formula; space group; system; observed; functional; remark; result
NiPtCd2Al8; P2/m; -; -; PET-OMat-S (machine-learned potential); -; "transverse sound velocity v_t of the polycrystalline aggregate 2.347 km s⁻¹; elastic Debye temperature θ_D 295.9 K"
(0 1 0) Ni2GeSi surface; Pmn2_1; 15.7 Å thick film; -; LDA; doubtful: it includes the strain energy of another functional's geometry; specific surface energy 2.19 J m⁻²
Y2PF3; Cmmm; V_P⁰ center, periodic cell with 24 atoms; -; HSE03; doubtful: a missing or small moment may come from starting with too little spin, or none; "net μ_spin per cell 0.018 μ_B; largest local spin magnetic moment μ_spin 0.003 μ_B"
Pt5Pd2NiSi8; Pm; Ga substituting for Si (site 1 of 8), 12.5% Ga; -; GGA-PBE; -; "a-axis lattice constant 6.042 Å; length of lattice vector b 3.546 Å; cell parameter along the c axis 11.24 Å; average distance from the impurity site to the 8 nearest atoms 2.636 Å; ΔV_atom/V_atom 0.798 %"
Ag2InGaSe4; I-4; V_Ga⁰ center, 32 atoms per supercell, pure elements as reference; -; r²SCAN; doubtful: it includes the strain energy of another functional's geometry; formation enthalpy 3.67 eV
Be2Al3GaO8; Pm; V_Al⁰ center (site 1 of 3), periodic cell with 42 atoms; -; r²SCAN; -; "net μ_spin per cell 3 μ_B; largest local spin magnetic moment μ_spin 0.838 μ_B"
(11-20) LaAgO2 surface; P6_3/mmc; 9.6 Å thick film; -; r²SCAN; doubtful: it includes the strain energy of another functional's geometry; specific surface energy 0.78 J m⁻²
W; Im-3m; -; volume = 15.85 Å³/atom (diffraction); GGA-PBE; -; average volume per atom 16.1 A^3/atom
Ge4Si; C2/m; V_Si⁰ center, 30-site supercell, μ_Si at the Si-rich limit; -; PET-MAD-S 1.6+D3(BJ) (machine-learned potential); -; formation enthalpy 2.52 eV
(0 0 1) Ni3In2Bi2 surface; C2/m; 5.1 Å thick film; -; GGA-PBE; -; density of states within about 0.2 eV of the Fermi energy 0.785 states/eV per atom
NbMoSe4; P-3m1; Ta_Nb center, 16.7% Ta doping; -; PBE+D3(BJ); -; "a-axis lattice constant 3.349 Å; cell parameter along the c axis 25.25 Å; average distance from the impurity site to the 6 nearest atoms 2.580 Å; ΔV_atom/V_atom 0.004 %"
Cu2GeSe4; I-42m; (101) surface, 9.5 Å film; -; LDA; doubtful: it includes the strain energy of another functional's geometry; specific surface energy 0.46 J m⁻²
InAlP2; P-4m2; V_In⁰ center, 32 atoms per supercell, pure elements as reference; -; PET-OMat-S (machine-learned potential); -; formation enthalpy 4.18 eV
Co3Pd; Imm2; (100) surface, 7.7 Å film; -; GGA-PBEsol; -; specific surface energy 2.47 J m⁻²
HfWC; -; (11-20) slab, thickness of about 8 Å, with substitution of the outermost Hf by Zr; -; LDA; -; theoretical band-gap energy 0.00 eV
CsAg2Cl2I; P2_1/m; -; -; PET-OMat-S (machine-learned potential); -; "shear modulus (VRH average) 1.97 GPa; E_VRH 5.36 GPa; Poisson's ratio from the Hill-averaged bulk and shear moduli 0.361; polycrystalline longitudinal sound velocity 1.471 km s⁻¹; transverse sound velocity v_t of the polycrystalline aggregate 0.686 km s⁻¹; elastic Debye temperature θ_D 69.54 K"